Calculated properties

Cu1 F8 Mg2 Sr1 in Cmmm by HSE06 → largest spin moment on one atom 0.849 μB
Mn1 Ni1 O8 Se2 in P-3m1 by PBEsol (remark: not the ground state) → volume 12.6 Å³/atom
Ag2 F8 In1 Ni1 in P2/m by MS1 → net magnetic moment 0.08 μB/atom
Al1 Fe3 Ga2 Gd3 in Amm2 by PET-OMat-S (machine-learned potential) → lowest optical phonon at the zone centre (negative if imaginary) 78.80 cm⁻¹
AgCuCdSiSe4 in I-4 by PBEsol → formation energy -0.34 eV/atom
GdVO4 (gadolinium vanadate) in P4/nbm by HSE06 → net magnetic moment 1.17 μB/atom
Pt4 S3 Se3 Te2 in Cm by r²SCAN+D3(BJ) → shortest distance from Te to its first shell of neighbours 2.647 Å, longest distance from Te to its first shell of neighbours 2.667 Å
C5H11NO2 in P2_1/c, pressurized to 4 GPa by MACE-MPA-0+D3(BJ) (machine-learned potential) (remark: without LO-TO splitting) → highest zone-center phonon frequency 3440 cm-1
Fe1 Mn1 Ni4 Pd2 in Pmm2 by optPBE-vdW → net magnetic moment 1.21 μB/atom
Cr1 Ru5 in P-62m by RPA@PBEsol (remark: doubtful: it includes the strain energy of another functional's geometry) → formation energy -0.01 eV/atom
C8H8N18O8 in P-1, under biaxial strain of +2% in the (001) plane, other dimensions fixed by LDA → calculated smallest direct gap 1.706 eV
ε-cobalt in P4_132, under biaxial strain of -3% in the (110) plane by PBEsol → volume 10.3 Å³/atom; vs expt.: unstrained Co (Fm-3m): volume 11.13 Å³/atom (291 K, diffraction)
monoclinic fergusonite lutetium niobate, under uniaxial strain of +1% in the [010] direction by HSE06 → volume 12.0 Å³/atom
Co2 Pt5 Sn1 in I4/mmm by LDA (remark: doubtful: it includes the strain energy of another functional's geometry) → formation energy -0.17 eV/atom
K2BiRuO6 in Fm-3m by MS2 (remark: doubtful: it includes the strain energy of another functional's geometry) → formation energy -1.22 eV/atom
Al2 Co7 in P-3m1, spin-paired calculation by r2SCAN (remark: doubtful: it includes the strain energy of another functional's geometry) → energy relative to the ferromagnetic start 532.6 meV per Co atom
P1 Sb1 Sr3 in Pmmn by WC → calculated smallest direct gap 0.905 eV
α-nitrogen in Pa-3 by HSE12 (remark: doubtful: the result may owe much to the strain of another method's geometry) → calculated band gap 10.22 eV; vs expt.: N2 (Pa-3): optical gap 8.5 eV (film, 6 K, VUV absorption)
Sc3SnN2 in P63/mmc by rMS-RPBEl → density of states within about 0.4 eV of the Fermi level 0.249 states/eV per atom
C8H10Se4 in P2_1 by rVV10 → mean electron effective mass 3.91 m_e
Ba1 In4 Ir1 Rh2 in R-3m by PET-OMAD-S (machine-learned potential) → lowest optical phonon at the zone centre (negative if imaginary) 65.54 cm⁻¹
Ga2 In3 N5 in C2/m by r2SCAN → mean distance from the Ga site to its 6 nearest neighbours 2.186 Å
TiAl3-type Pd3In in I4/mmm, -1% biaxial strain in the (001) plane by r2SCAN → lattice constant a 4.085 Å, lattice constant c 7.663 Å, density 11.27 g/cm³, mean distance to the nearest neighbour 2.800 Å, shortest distance from Pd to its first shell of neighbours 2.800 Å, longest distance from Pd to its first shell of neighbours 2.889 Å; vs expt.: unstrained Pd3In (I4/mmm): a = 4.1, c = 7.476 Å
Rb2TaBr2I4 in I4/mmm by WC (remark: doubtful: a missing or small moment may come from starting with too little spin, or none) → calculated band gap 0.00 eV